{"compound": "YSb3Se6", "space_group": "P2_1/m", "system": "(10-1) slab", "method": "r2SCAN+rVV10", "surface energy [J/m²]": 0.26}
{"compound": "SbB3O6", "space_group": "C2", "system": "(20-1) slab", "method": "r2SCAN+rVV10", "ionization energy [eV]": 7.82}
{"compound": "D0a NbNi3", "method": "linear response in PBEsol", "electron-phonon coupling λ": 0.26}
{"compound": "YCoW2O8", "space_group": "P-1", "method": "r2SCAN+U", "calculated least direct gap [eV]": 1.29, "calculated band gap with spin-orbit coupling [eV]": 1.25}
{"compound": "cubic BaSnO3", "space_group": "Pm-3m", "method": "r2SCAN+rVV10", "magnetic moment [μB per atom]": 0.00}
{"compound": "NbV2O6", "space_group": "Amm2", "method": "r2SCAN+U", "magnetic moment [μB per atom]": 0.33}
{"compound": "LaTh3Bi4", "space_group": "Cmmm", "method": "r²SCAN", "bulk modulus [GPa]": 69}
{"compound": "Sc3AlO6", "space_group": "R-3", "method": "r2SCANh", "formation energy [eV per atom]": -3.76}
{"compound": "Hf3MnN", "space_group": "Cmcm", "system": "(110) slab", "method": "r²SCAN", "work function [eV]": 3.31}
{"compound": "ScPS4", "space_group": "P-1", "method": "r2SCAN+rVV10", "density [g/cm³]": 2.57, "energy above competing phases [meV/atom]": -49, "cohesive energy [eV/atom]": 4.44}
{"compound": "Sb2TeS2", "space_group": "C2/m", "method": "r2SCAN+rVV10", "bulk modulus [GPa]": 23}
{"compound": "KSrP3O9", "space_group": "P-1", "method": "HSE", "calculated least direct gap [eV]": 7.52}
{"compound": "Cs3OI", "space_group": "P6_3/mmc", "method": "r²SCAN", "calculated band gap [eV]": 2.14}
{"compound": "Cd3TeSe2", "space_group": "Cc", "method": "r2SCAN+rVV10", "formation energy [eV per atom]": -0.65}
{"compound": "PbCdF6", "space_group": "R-3", "system": "(0001) surface", "method": "r²SCAN", "surface energy [J/m²]": 0.46}
{"compound": "Hf5B6", "space_group": "Cmmm", "method": "r²SCAN", "calculated band gap [eV]": 0.00}
{"compound": "Ba3Ta4O12", "space_group": "P-6m2", "system": "(10-11) slab", "method": "r²SCAN", "surface energy [J/m²]": 0.93}
{"compound": "ScCrTeO6", "space_group": "P-31c", "system": "(0001) slab", "method": "r²SCAN", "surface energy [J/m²]": 1.24}
{"compound": "GeAs2Te4", "space_group": "R-3m", "system": "no spin", "method": "r2SCAN+rVV10", "formation energy [eV per atom]": 0.00}
{"compound": "Ca2Ga7Ge", "space_group": "P4mm", "method": "r²SCAN", "magnetic moment [μB per atom]": 0.00}
{"compound": "Ti3GeC2", "space_group": "P63/mmc", "system": "no spin", "expt.": "Ti3GeC2 (P63/mmc): shear modulus = 142 GPa, Young's modulus = 340 GPa (300 K, ultrasonic pulse echo)", "method": "r²SCAN", "shear modulus [GPa]": 137, "Young's modulus [GPa]": 331}
{"compound": "K2NiO2", "space_group": "I4/mmm", "method": "r2SCAN+U", "magnetic moment [μB per atom]": 0.00}
{"compound": "YMoO3", "space_group": "Pnma", "method": "r2SCANh", "formation energy [eV per atom]": -2.86}
{"compound": "Sr10MnRu4O20", "space_group": "I4/m", "system": "double counting: following, bands: pbesol, kelvin: 600", "method": "PBEsol+DMFT at 600 K, paramagnetic", "gap of the paramagnet by DMFT [eV]": 0.0, "paramagnet's largest lasting local moment along one axis by DMFT [μB]": 3.78, "largest instantaneous local moment along one axis by DMFT [μB]": 3.90}